FeSi (space group P6₃/mmc), initially wurtzite
functional: PBE
density of states within about 0.2 eV of the Fermi level: 1.023 states/eV per atom
mean Fermi velocity: 2.780 10⁵ m/s
spin polarisation near the Fermi level: -52.90 %
largest spin moment on one atom: 1.592 μB
energy relative to the P213 structure: 737.1 meV/atom

Si₂CO₆ (space group C2)
functional: PBE
lattice constant a: 7.672 Å
lattice constant b: 4.881 Å
lattice constant c: 5.142 Å
density: 2.832 g/cm³
mean distance to the nearest neighbour: 1.495 Å
β of the conventional cell: 91.03 °

MnCoP (space group P-62m), -1.2% biaxial strain in the (0001) plane
functional: PBE
lattice constant a: 5.775 Å
lattice constant c: 3.477 Å
density: 7.186 g/cm³
mean distance to the nearest neighbour: 2.254 Å
shortest distance from Mn to its first shell of neighbours: 2.358 Å
longest distance from Mn to its first shell of neighbours: 2.698 Å

InGa₂AlSe₄ (space group P3m1), -2% (0001) biaxial strain
functional: HSE06@PBE
calculated band gap: 1.64 eV

B20 NiSi (space group P213), -4.5% uniaxial strain along [111]
functional: MACE-MPA-0 (machine-learned potential)
energy relative to the unstrained cell: 13.64 meV/atom
uniaxial stress, positive in tension: -8.527 GPa

ScBN2 (space group Amm2)
functional: rev-vdW-DF2
remark: without LO-TO splitting
top optical phonon: 1180 cm-1

YLuSi₂O₇ (space group C2), uniaxially strained by -0.8% along [001]
functional: r2SCAN
lattice constant a: 6.841 Å
lattice constant b: 8.947 Å
lattice constant c: 4.695 Å
density: 5.102 g/cm³
mean distance to the nearest neighbour: 1.736 Å
shortest distance from Y to its first shell of neighbours: 2.240 Å

ordered AlAs₀.₅Sb₀.₅ (space group P3m1)
functional: PBEsol
calculated band gap: 0.41 eV

Bi₂CrO₆ (space group I-42m)
functional: PBE
volume: 15.3 Å³/atom

ordered Ge₀.₂₅Si₀.₇₅ (space group P3m1), +2% (10-10) biaxial strain
functional: GFN1-xTB (tight binding)
lowest optical phonon at the zone centre (negative if imaginary): 81.71 cm⁻¹

HfZr3Nb2N6 (space group P3m1)
functional: r2SCAN+SOC
calculated band gap: 0.00 eV

cubic SrTiO₃
functional: GW (G₀W₀@PBE)
calculated band gap: 3.30 eV
expt.: band gap = 3.1 eV (powder, diffuse reflectance)

SnSi₂O₆ (space group C2), uniaxially strained by -2% along [001]
functional: PBEsol
longest distance from Si to its first shell of neighbours: 1.639 Å
mean transverse strain: 0.539 %

SiO₂ (space group P6₂22), +2% equibiaxial strain in (11-20), other strain components zero
functional: r2SCAN+D4
energy relative to the unstrained cell: 10.17 meV/atom
mean in-plane stress, positive in tension: 6.258 GPa

Te (space group Pm-3m), -1.2% (001) biaxial strain
functional: PBE
remark: doubtful
density of states at the Fermi level: 0.566 states/eV per atom
energy relative to the unstrained cell: 4.149 meV/atom

MoMnP₂Br₂ (space group P-6m2), constrained to the MoReP₂Br₂ lattice
functional: LDA
density of states within about 0.2 eV of the Fermi level: 0.935 states/eV per atom
spin polarisation near the Fermi level: 2.48 %
largest spin moment on one atom: 0.225 μB

MnNiSe2 (space group R-3m)
functional: MACE-MPA-0 (machine-learned potential)
shear modulus (Hill average): 27.59 GPa
Young's modulus (Hill average): 74.46 GPa
elastic constant C11: 123.3 GPa
elastic constant C12: 65.87 GPa
elastic constant C13: 64.94 GPa
elastic constant C33: 105.0 GPa

InGa₆Sb₇ (space group Imm2), uniaxially strained by -0.75% along [010]
functional: MACE-MPA-0 (machine-learned potential)
volume: 30.6 Å³/atom

rock-salt AgCl, +3% (110) biaxial strain
functional: GFN1-xTB (tight binding)
energy relative to the unstrained cell: 5.537 meV/atom
mean in-plane stress, positive in tension: 1.338 GPa

NbWAl₆ (space group Cmmm)
functional: r2SCAN
volume: 15.2 Å³/atom

Hg₆S₃Se₂Te (space group P3m1)
functional: PBE
remark: doubtful
lattice constant c: 21.57 Å

AgCuIn (space group Cm), +3% (001) biaxial strain
functional: PBEsol
volume: 16.5 Å³/atom

delta1-MoN, ε = +2% along [1-100], all other strain components zero
functional: PBEsol
lowest optical phonon at the zone centre (negative if imaginary): 479.0 cm⁻¹

GeZrO4 (space group P-4m2)
functional: LDA
calculated band gap: 0.84 eV

TiNi (space group Pmma), at 9 GPa
functional: PBE
density of states within about 0.2 eV of the Fermi level: 1.000 states/eV per atom
mean Fermi velocity: 2.834 10⁵ m/s

TiS₂ (space group P-3m1), +1.5% (0001) biaxial strain
functional: GFN1-xTB (tight binding)
remark: doubtful: it relaxed to a cell whose proportions differ from the given one's by over 8%
density of states within about 0.2 eV of the Fermi level: 0.416 states/eV per atom
mean Fermi velocity: 0.983 10⁵ m/s
energy relative to the unstrained cell: 3.236 meV/atom
mean in-plane stress, positive in tension: 1.778 GPa

CrCoNi₂B₄ (space group Pm), -1.5% (001) biaxial strain
functional: MACE-MPA-0 (machine-learned potential)
energy relative to the unstrained cell: 4.464 meV/atom
mean in-plane stress, positive in tension: -6.037 GPa

ZrVMn (space group Imma), constrained to the ZrNbMn lattice
functional: PBEsol
remark: doubtful
net moment: 0.11 μB/atom

PbSi5C5Sn (space group P3m1)
functional: PBE
remark: doubtful
density of states within about 0.4 eV of the Fermi level: 0.145 states/eV per atom

TiNbRu₂ (space group P4/mmm)
functional: LDA
density of states within about 0.2 eV of the Fermi level: 0.765 states/eV per atom
mean Fermi velocity: 3.504 10⁵ m/s

face-centered cubic Rh
functional: GFN1-xTB (tight binding)
volume: 14.2 Å³/atom
expt.: volume = 13.75 Å³/atom (diffraction)

Ni₃Pd₃Sn₂ (space group Pm), constrained to the Ni₃Cu₃Sn₂ lattice
functional: r2SCAN
density of states within about 0.2 eV of the Fermi level: 0.432 states/eV per atom